Calculated properties

Crystal; Space group; System; Theory; Remark; Result; experiment
monoclinic C₃Cl₃BrN₂S₃; P2₁/m; -; r2SCAN+D3(BJ); -; average volume per atom 21.4 Å3/atom; -
tetragonal FeRhPd₂; P4/mmm; -; HSE06; doubtful: it includes the strain energy of another functional's geometry; ΔEf -0.29 eV/atom; -
orthorhombic Co₃Fe; Pmmn; -; SevenNet-l3i5 (machine-learned potential); without LO-TO splitting; maximum zone-center phonon frequency (no LO-TO splitting) 291 cm-1; -
hexagonal PbTe; P6₃/mmc; -; r²SCAN; -; harmonic average of the effective mass of holes over crystal directions 0.222 m_0; PbTe (halite, Fm-3m): hole mass 0.2 m_e (300 K)
SbGaCl6; R-3; -; PBEsol; without LO-TO splitting; maximum zone-center phonon frequency (no LO-TO splitting) 303 cm-1; -
CrC; Fm-3m; -2% biaxial strain in the (001) plane; MACE-MPA-0 (machine-learned potential); -; wavenumber of the lowest-lying optical phonon at the Brillouin zone centre (negative if imaginary) 45.23 cm-1; -
triclinic C₁₈H₄F₄N₄S₄; P1̄; -; r2SCAN+D3(BJ); -; ΔEf -0.17 eV/atom; -
trigonal Pb₃Au₂Zn₂P₄; P3̄m1; -; TM; -; DOS within ~0.4 eV of EF 0.175 states/eV per atom; -
V6C3O; R3; -; GFN1-xTB (tight binding); -; average volume per atom 10.2 Å3/atom; -
tetragonal AuZn₂Sn; P4/mmm; cell parameters taken from AuZn₂Ag; PET-MAD-S 1.6 (machine-learned potential); -; "elastic tensor component C11 157.2 GPa; elastic tensor component C12 180.8 GPa; elastic tensor component C13 145.6 GPa; elastic tensor component C33 124.8 GPa; elastic tensor component C44 4.84 GPa"; -
tetragonal Sr₂Ti₂Bi₂OF₂; I4/mmm; -; r²SCAN; -; "ρ_calc 6.751 g/cm³; avg. NN distance rNN 2.442 angstrom; lattice constant a 4.104 angstrom; unit-cell parameter c 21.70 angstrom; average distance from the Bi site to its 4 nearest neighbors 2.948 angstrom"; a = 4.118 Å
tetragonal Ag₂O; P4₂/mnm; -; MACE-MPA-0 (machine-learned potential); -; ΔEf -0.04 eV/atom; Ag2O (cubic, Pn-3m): formation enthalpy -31 kJ/mol (298 K)
triclinic HfZrPdS₆; P1; -1% equibiaxial strain in (010); HSEsol; -; computed minimum direct band gap 1.516 eV; -
monoclinic Ca₄FeNi₂C₅; C2/m; -; PBEsol; not the ground state; "DOS within ~0.4 eV of EF 0.451 states/eV per atom; spin polarization near EF -48.28 %; maximum atom-resolved spin moment 1.526 Bohr magnetons"; -
Ti₂CGe MAX phase; P6₃/mmc; -; r²SCAN; -; DOS within ~0.2 eV of EF 0.386 states/eV per atom; -
monoclinic Ru₆Cu₂IrCo₆; Cm; uniaxially strained by +0.8% along [001]; HSE06; not the ground state; computed bandgap energy 0.00 eV; -